First-principles data

PET-MAD-S 1.6 (machine-learned potential) predicts that Cs3BiSbBr9 (space group #156) (+3.38% [11-20]/[1-100] shear strain) has an E_strain of 0.737 meV per atom and a stress in shear of 0.177 GPa.

PW91 predicts that 2H-silicon carbide (space group #186) has a volume per atom of 10.7 Å^3/atom. In the lab, it shows a volume of 10.34 Å³/atom (diffraction).

DFT-PBE predicts that Ge3Si3N8 (space group #9) ((010)-plane biaxial strain: +3%) has a me* of 0.34 mₑ.

WC predicts that PdFe (space group #166) (at the lattice parameters of NiFe) has an average DOS within approximately ±0.2 eV of the Fermi level of 1.015 states/eV per atom, an average Fermi velocity of 3.799 10⁵ m/s, a spin polarization P close to the Fermi level of -1.62 % and a largest on-site spin moment of 2.448 μB. Measurements on unstrained PdFe (CuAu (L1_0) type, ordered, P4/mmm) find an ordered moment of 2.9 μB (for Fe, extrapolated to 0 K, neutron diffraction and magnetization).

DFT-r2SCAN gives Cr6IrPd (space group #187) (remark: doubtful: it includes the strain energy of another functional's geometry) a formation energy per atom of 0.41 eV/atom.

PET-OMat-S (machine-learned potential) gives PdNiGeSi (space group #6) a volume per atom of 14.4 Å^3/atom.

DFT (LDA) gives LaFeS3 (space group R3m) (at 6 GPa) an average DOS within approximately ±0.4 eV of the Fermi level of 0.743 states/eV per atom and a largest on-site spin moment of 1.730 μB.

DFT-PBE gives Ti7NiSi8 (space group #6) ((001)-plane biaxial strain: -2.25%, cell clamped out of plane) an average DOS within approximately ±0.4 eV of the Fermi level of 0.560 states/eV per atom, an E_strain of 16.07 meV per atom and an average in-plane normal stress (+ tensile, − compressive) of -8.346 GPa.

PBE0 predicts that KMnH3 (space group #221) has a calculated band-gap energy of 4.27 eV.

PW91 gives InAgO (space group #67) a volume per atom of 18.9 Å^3/atom.

PW91 gives a sheet of TaWSe4 (+1% uniaxial strain in its plane, at right angles to a shortest lattice vector) a work function of 5.31 eV.

DFT-PBEsol predicts that Mg3ZnO4 (space group #65) ((001)-plane biaxial strain: +2.4%, cell clamped out of plane) has an average nearest-neighbor distance of 2.133 Å, a minimum first-shell coordination distance d_min of Mg of 2.120 Å and a longest Mg bond length in the first coordination shell of 2.163 Å.

DFT-PBE predicts that Sr2Y2CP2 (space group #187) has a volume per atom of 27.2 Å^3/atom.

DFT (LDA) predicts that Sr3Ti2NbO9 (space group #123) has a formation energy per atom of -3.70 eV/atom.

DFT-PBE gives TiO2 (titanium dioxide) (space group #20) (remark: doubtful) a lowest optical-branch frequency at the BZ center (negative for an imaginary mode) of 10.45 cm-1.

DFT (LDA) gives HgAg3 (space group Pm-3m) (on the lattice of HgTi3) an elastic stiffness c44 of 56.57 GPa, a polycrystalline Poisson's ratio ν (Hill average) of 0.392, a longitudinal sound velocity vl (polycrystalline) of 3.921 km s⁻¹, a S-wave velocity of the polycrystalline material of 1.651 km s⁻¹ and an elastic-constant Debye temperature TD of 218.6 K.

DFT-PBEsol predicts that Cr2In (space group #139) has a volume per atom of 14.1 Å^3/atom.

rev-vdW-DF2 gives Sn4C3Ge (space group P3m1) (at 2 GPa) an average DOS within approximately ±0.2 eV of the Fermi level of 0.236 states/eV per atom.

PET-OMAD-S (machine-learned potential) predicts that KBC7 (space group #38) (remark: without LO-TO splitting) has a highest-frequency Γ mode without LO–TO splitting of 1475 cm-1.

PW91 predicts that NaAgCl2 (space group #156) has a calculated band-gap energy of 2.01 eV.

SevenNet-l3i5 (machine-learned potential) gives Cu6RuPdN2 (space group P4/mmm) a lowest optical-branch frequency at the BZ center (negative for an imaginary mode) of 70.29 cm-1.

revPBE predicts that CaGaGeH (space group #156) ((0001)-plane biaxial strain: -1%) (remark: doubtful) has a me* of 0.28 mₑ.

LAK gives wurtzite GaAs (space group P63mc) a formation energy per atom of -0.47 eV/atom. In experiments on GaAs (F-43m), the formation enthalpy is -71 kJ/mol (298 K).

DFT-PBEsol gives SnGeSe2 (space group Cm) a D_calc of 6.053 g/cm³, an average nearest-neighbor distance of 2.757 Å, a unit-cell edge length a of 7.077 Å, a unit-cell edge length b of 4.060 Å, a unit-cell parameter c of 7.070 Å and a lattice angle β of the conventional cell of 109.4 °.